Computed values

crystal & symmetry & system & experiment & theory & result \\
\hline
Ba18Sr35SnO54 & P1 & - & - & DFT-r2SCAN & formation energy -2.85 eV/atom \\
BiS2 & C2/m & - & band gap = 1.1 eV (monoclinic high-pressure phase, powder, UV-Vis-NIR spectroscopy) & DD-r²SCANH with spin-orbit coupling & calculated band gap 1.27 eV \\
(001)-oriented ZnFe₄ surface & Fmmm & - & - & DFT-r2SCAN & surface energy 1.74 J/m2 \\
TlHgAs3S6 & P21/c & neutral As vacancy, As-rich & - & r²SCAN+rVV10 & formation energy 1.54 eV \\